First-principles data

C10H6B2F4N4 [C2/m] by r2SCAN+D3(BJ) => mean atomic volume 10.3 A^3/atom; vs observed: volume = 10.73 Å³/atom (150 K, diffraction)
SnO [Pca21], -1.5% uniaxial strain along [100] by SCAN+rVV10 => mean atomic volume 18.5 A^3/atom; vs observed: unstrained SnO (P4/nmm): volume = 17.48 Å³/atom (diffraction)
Ag2ZnSnS4 [P-42c] by DFT-r2SCAN => mean atomic volume 22.9 A^3/atom
CuBC4N4 [P-43m] by PET-MAD-S 1.6+D3(BJ) (machine-learned potential) => mean atomic volume 15.5 A^3/atom